First-principles data

1. LaSi2TaO8 [I-4m2], neutral Si vacancy (site 2 of 2), 48-atom cell: HSE06@PBE calculated widest gap near the Fermi level 4.232 eV, calculated gap between filled and empty levels 4.232 eV
2. Ge5SiN8 [I-4], neutral interstitial Cu (Cu_i), 28 atoms per supercell: DFT-PBEsol (remark: doubtful: the moment doesn't fit the electron count, so bands are partly filled on this k-mesh) calculated widest gap near the Fermi level 1.943 eV, calculated gap between filled and empty levels 0.000 eV
3. Tl2PdCl4 [P4/mmm], Zn replacing Tl (Zn_Tl), site fraction 1/8: LAK calculated widest gap near the Fermi level 1.567 eV, calculated gap between filled and empty levels 0.000 eV
4. α-HfNBr, neutral N-on-Br antisite (N_Br), 24 atoms per supercell: DFT (LDA) calculated widest gap near the Fermi level 1.520 eV, calculated gap between filled and empty levels 0.025 eV
5. Sr2BN2Br [R-3m], neutral Sr vacancy, 24-atom cell: HSE06@PBE calculated widest gap near the Fermi level 2.345 eV, calculated gap between filled and empty levels 1.024 eV, net spin moment of the cell 2 μB, largest spin moment on one atom 0.162 μB
6. tetragonal γ-LiAlO2: DFT-PBEsol calculated widest gap near the Fermi level 4.626 eV, calculated gap between filled and empty levels 4.626 eV
7. YSeH [P-6m2], N replacing Se (N_Se), site fraction 1/8: DFT-r2SCAN (remark: doubtful: the moment doesn't fit the electron count, so bands are partly filled on this k-mesh) calculated widest gap near the Fermi level 1.964 eV, calculated gap between filled and empty levels 0.000 eV
8. LiAuS [Fddd], Zn replacing Li (Zn_Li), site fraction 1/8: DFT-PBE calculated widest gap near the Fermi level 1.463 eV, calculated gap between filled and empty levels 0.000 eV
9. rutile GeO2 [P42/mnm], Si substituting for Ge, 1 in 8: HSE06@PBE calculated widest gap near the Fermi level 3.336 eV, calculated gap between filled and empty levels 3.336 eV [lab value: undoped GeO2 (rutile, P42/mnm): band gap 4.68 eV (10 K, optical absorption)]
10. Al2PAs [Cm], neutral vacancy on the As sublattice (V_As) (site 3 of 3), 48 atoms per supercell: HSEsol calculated widest gap near the Fermi level 0.673 eV, calculated gap between filled and empty levels 0.456 eV, net spin moment of the cell 1 μB, largest spin moment on one atom 0.062 μB
11. NaCl-type BaTe, neutral vacancy on the Te sublattice (V_Te), 32 atoms per supercell: DFT-HSE06 calculated widest gap near the Fermi level 1.176 eV, calculated gap between filled and empty levels 0.000 eV, net spin moment of the cell 2 μB, largest spin moment on one atom 0.037 μB
12. Al2AsSb [R3m]: PBE+D3(BJ) calculated widest gap near the Fermi level 0.477 eV, calculated gap between filled and empty levels 0.477 eV
13. Cd8Se5Te3 [Cm], S replacing Se (S_Se) (site 1 of 5), site fraction 1/10: BLYP calculated widest gap near the Fermi level 0.300 eV, calculated gap between filled and empty levels 0.300 eV
14. β-AlGaO3 [C2/m]: DFT-PBE calculated widest gap near the Fermi level 3.116 eV, calculated gap between filled and empty levels 3.116 eV [lab value: AlGaO3 (alloy, R-3c): band gap 6.45 eV (film, XPS energy-loss onset)]
15. baddeleyite-type NbNO, P replacing O (P_O), doped with 25% phosphorus: WC calculated widest gap near the Fermi level 0.261 eV, calculated gap between filled and empty levels 0.000 eV [lab value: NbNO (P21/c): band gap 2.1 eV (film)]
16. 15R-SiC [R3m], P substituting for C (site 1 of 5), 1 in 20: DFT-PBE calculated widest gap near the Fermi level 0.897 eV, calculated gap between filled and empty levels 0.000 eV [lab value: undoped SiC (15R, R3m): band gap 2.99 eV]